LaHg2Si2 in I4/mmm, no. 139 was studied in DFT-r2SCAN, where its atomic volume equals 22.9 Å^3/atom. Within DFT-HSE06, Li2Hg2GePo5 in C2 is found to have an atomic volume of 35.0 Å^3/atom. KGa2 in Imma, no. 74 was studied in DFT-r2SCAN, where its atomic volume equals 24.3 Å^3/atom. TiTcCo in Ima2, no. 46 was studied in DFT-r2SCAN, where its atomic volume equals 13.4 Å^3/atom. Within DFT-PBEsol, Hf4CN3 in I4/mmm, no. 139 is found to have an atomic volume of 11.6 Å^3/atom. Within DFT-r2SCAN, Zr5AlSn3 in P6_3/mcm, no. 193 is found to have an atomic volume of 21.5 Å^3/atom. Measurements on it find a volume of 21.16 Å³/atom (diffraction). CaZnGaSiP in P3m1, no. 156 was studied in DFT-r2SCAN, where its atomic volume equals 20.0 Å^3/atom. VMoN2 in P6_3/mmc, no. 194 was studied in DFT-r2SCAN, where its atomic volume equals 9.2 Å^3/atom. Within r2SCAN+rVV10, K2NaAlAs2 in Ibam, no. 72 is found to have an atomic volume of 26.6 Å^3/atom. NaLaTi2O6 in R32 was studied in rev-vdW-DF2, where its atomic volume equals 11.6 Å^3/atom. Th2PoO6 in Imm2, no. 44 was studied in DFT-r2SCAN, where its atomic volume equals 14.4 Å^3/atom. Within DFT-r2SCAN, Zr2BeB3 in Pmm2, no. 25 is found to have an atomic volume of 11.0 Å^3/atom. Hg2Zn2(SO4)3 in C2/c, no. 15 (spin-restricted) was studied in r2SCAN+rVV10, where its atomic volume equals 12.9 Å^3/atom. Within r2SCAN+rVV10, MgCN2 (magnesium cyanamide) in I-42d, no. 122 is found to have an atomic volume of 7.6 Å^3/atom. Ga2OF2 in C2/c, no. 15 was studied in r2SCAN+rVV10, where its atomic volume equals 15.3 Å^3/atom. Within DFT-r2SCAN, ReSeS in F-43m is found to have an atomic volume of 19.0 Å^3/atom. Within r2SCAN+rVV10, RbBiS2 in R-3m, no. 166 is found to have an atomic volume of 28.4 Å^3/atom. BaGa in Pm-3m was studied in DFT-r2SCAN, where its atomic volume equals 34.7 Å^3/atom. Within r2SCAN+rVV10, SbS2 in C2/m is found to have an atomic volume of 26.7 Å^3/atom. CsRuPt3P2 in P4/nmm, no. 129 was studied in DFT-PBEsol, where its atomic volume equals 19.9 Å^3/atom. ordered Mg0.5Hg0.5Br2 in R-3m, no. 166 was studied in optB86b-vdW, where its atomic volume equals 28.3 Å^3/atom. K5V3F20 in P-1, no. 2 was studied in r2SCAN+rVV10, where its atomic volume equals 14.4 Å^3/atom. Within r2SCAN+rVV10, BaSrYSbO6 in F-43m, no. 216 is found to have an atomic volume of 14.5 Å^3/atom. La4SiTe3 in I4/mmm was studied in r2SCAN+rVV10, where its atomic volume equals 33.0 Å^3/atom. Within r2SCAN+rVV10, GaAlSiO4 in P63 is found to have an atomic volume of 14.2 Å^3/atom. Within r2SCAN+rVV10, Ac2Br5Cl in Amm2 is found to have an atomic volume of 31.8 Å^3/atom. ordered MgSe0.75S0.25 in R3m, no. 160 was studied in r2SCAN+rVV10, where its atomic volume equals 25.1 Å^3/atom. Within DFT-r2SCAN, half-Heusler LiMgSb is found to have an atomic volume of 24.1 Å^3/atom. Within DFT-r2SCAN, LaGaSe2 in R-3m is found to have an atomic volume of 29.7 Å^3/atom. Within r2SCAN+rVV10, SrAs in R-3m, no. 166 is found to have an atomic volume of 30.6 Å^3/atom. K3Ag3Bi2 in R-3m, no. 166 was studied in r2SCAN+rVV10, where its atomic volume equals 31.0 Å^3/atom. Within DFT-PBEsol, Nb8Pd in Fmmm, no. 69 is found to have an atomic volume of 17.1 Å^3/atom.